First-principles data

According to DFT (PBE), Al2O3 (100) (Pbcn, no. 60) (3.5 Å thick layer) has an ionization potential of 6.10 eV.

According to PBE+D3(BJ), a neutral In-on-Ga antisite (next to 1 Ga and 3 Te) in InGa3Te2Se2 (P3m1) (32-atom cell, from the pure elements) has a defect formation enthalpy ΔHf of 0.32 eV.

According to DFT (PBEsol), B6N3AsP2 (P31m, no. 157) has a formation energy from the elements of -0.20 eV/atom.

According to SevenNet-l3i5+D3(BJ) (machine-learned potential), Bi2O2Se (I4/mmm, no. 139) has a formation energy from the elements of -1.08 eV/atom. Experimentally, Bi2O2Se (I4/mmm) has a formation enthalpy of -438 kJ/mol (give or take 0.035, at 298 K, from decomposition pressures).

According to DFT (LDA), RbW2O6 (Fd-3m, no. 227) has a ρ of 6.758 g cm⁻³, a mean nearest-neighbour distance of 2.063 Å, a lattice parameter along the a axis of 10.26 Å and a mean separation ⟨d⟩ between rubidium and its 6 closest neighbors of 3.220 Å.

At the PBE+D3(BJ) level, the (110) surface of NaTl (Pm-3m) (13.6 Å film) (remark: doubtful: it includes the strain energy of another functional's geometry) shows a surface energy of 0.51 J m-2.

According to DFT (PBE), Mg2CdZnO4 (Cm, no. 8) (remark: without LO-TO splitting) has a highest Γ-point phonon frequency of 521 cm^-1.

According to r2SCAN+rVV10, the neutral Cd_{i} defect in Cd7S5Se2 (R3m, no. 160) (relative to the pure elements, supercell of 42 atoms) (remark: doubtful: it includes the strain energy of another functional's geometry) has a defect formation enthalpy ΔHf of 2.08 eV.

According to DFT (PBEsol), Ca2AsBr (P3m1) has a static dielectric constant ε0 of 9.6.

At the DFT (PBE) level, Pd2Au3Sb2Si3 (P2/m, no. 10) shows a density of states N(E) averaged over approximately EF ± 0.4 eV of 0.351 states/eV per atom.

According to PET-OMat-S (machine-learned potential), HfZrC2 (11-20) (R-3m, no. 166) (9.8 Å thick layer) has a surface energy of 3.15 J m-2.

According to DFT (PBEsol), PtPdSi (C2/m, no. 12) has an atomic volume of 15.2 Å³/atom.